Within AM05, Mg3ZnSi2O8 in R-3m is found to have a calculated energy gap of 3.61 eV.
Within DFT (PBEsol), Ag3 Na1 S2 in Ibam is found to have a crystal density of 5.035 g/cm3, a mean NN distance of 2.401 Å, a cell parameter a of 6.227 Å, a b lattice parameter of 12.27 Å, a cell parameter along the c axis of 7.094 Å and a Na-site bond length averaged over the 4 nearest neighbours of 2.724 Å.
hafnium(IV) oxide (HfO2) in P42/nmc was studied in DFT (PBE), where its Hill shear modulus equals 48.22 GPa, its Young's modulus E in the Hill approximation equals 132.8 GPa, its energy relative to the P21/c phase equals 55.44 meV/atom and its Poisson's ratio (Hill) equals 0.377. When HfO2 (P21/c) is measured, the shear modulus is 109.2 GPa (powder, sonic resonance at room temperature). When HfO2 (monoclinic, P21/c) is measured, the Young's modulus is 240 GPa (298 K). When HfO2 (phase not stated) is measured, the Poisson's ratio is 0.2.
Within DFT (PBEsol), beta-divanadium nitride in P-31m (-1% strain applied along the [11-20] axis) is found to have a V/N of 10.2 A^3/atom.